At the r2SCAN+U level, V<sub>2</sub>W<sub>2</sub>O<sub>11</sub> (R-3m, #166) (remark: without LO-TO splitting) shows a highest phonon wavenumber at q = 0 (without LO–TO splitting) of 1061 cm⁻¹. At the hybrid DFT (HSE06) level, Zr<sub>3</sub>TiSn<sub>4</sub>O<sub>12</sub> (R3m, #160) (remark: without LO-TO splitting) shows a highest phonon wavenumber at q = 0 (without LO–TO splitting) of 766 cm⁻¹. According to r2SCAN+U, KFe<sub>3</sub>Ti<sub>3</sub>NbO<sub>12</sub> (R3, #146) (remark: without LO-TO splitting) has a highest phonon wavenumber at q = 0 (without LO–TO splitting) of 787 cm⁻¹. According to hybrid DFT (HSE06), Li<sub>2</sub>CuTaSe<sub>4</sub> (P-42m, #111) (remark: without LO-TO splitting) has a highest phonon wavenumber at q = 0 (without LO–TO splitting) of 385 cm⁻¹. At the r2SCAN+U level, TiV<sub>2</sub>O<sub>7</sub> (R-3, #148) (remark: without LO-TO splitting) shows a highest phonon wavenumber at q = 0 (without LO–TO splitting) of 1062 cm⁻¹. According to r2SCANh, Ti<sub>4</sub>Ta<sub>2</sub>O<sub>13</sub> (C2/c, #15) (remark: without LO-TO splitting) has a highest phonon wavenumber at q = 0 (without LO–TO splitting) of 979 cm⁻¹. At the DFT (r2SCAN) level, Cu6Cr3RhMo4O24 (R-3) (remark: without LO-TO splitting) shows a highest phonon wavenumber at q = 0 (without LO–TO splitting) of 764 cm⁻¹. According to r2SCAN+U, LaFeF6 (R-3) (remark: without LO-TO splitting) has a highest phonon wavenumber at q = 0 (without LO–TO splitting) of 564 cm⁻¹. According to DFT (r2SCAN), Al<sub>7</sub>Si<sub>2</sub>P<sub>7</sub> (R3m, #160) (remark: without LO-TO splitting) has a highest phonon wavenumber at q = 0 (without LO–TO splitting) of 482 cm⁻¹. According to hybrid DFT (HSE06), KN<sub>3</sub>H (P1, #1) (remark: without LO-TO splitting) has a highest phonon wavenumber at q = 0 (without LO–TO splitting) of 3571 cm⁻¹. At the DFT (r2SCAN) level, MgAl3SiP5 (P21) (remark: without LO-TO splitting) shows a highest phonon wavenumber at q = 0 (without LO–TO splitting) of 498 cm⁻¹. According to DFT (r2SCAN), brannerite-type MgV<sub>2</sub>O<sub>6</sub> (remark: without LO-TO splitting) has a highest phonon wavenumber at q = 0 (without LO–TO splitting) of 962 cm⁻¹. As measured, it has a highest zone-centre phonon of 925 cm⁻¹ (powder, Raman). At the r2SCAN+U level, Cr4Ti5GeO18 (P-1) (remark: without LO-TO splitting) shows a highest phonon wavenumber at q = 0 (without LO–TO splitting) of 794 cm⁻¹. At the r2SCANh level, Ga<sub>4</sub>Al<sub>2</sub>P<sub>4</sub>S<sub>3</sub> (Imm2, #44) (remark: without LO-TO splitting) shows a highest phonon wavenumber at q = 0 (without LO–TO splitting) of 527 cm⁻¹. At the DFT (r2SCAN) level, SmAcBe<sub>2</sub>O<sub>5</sub> (C2, #5) (remark: without LO-TO splitting) shows a highest phonon wavenumber at q = 0 (without LO–TO splitting) of 869 cm⁻¹. At the r2SCAN+U level, FeGaF5 (C2/m) (remark: without LO-TO splitting) shows a highest phonon wavenumber at q = 0 (without LO–TO splitting) of 658 cm⁻¹.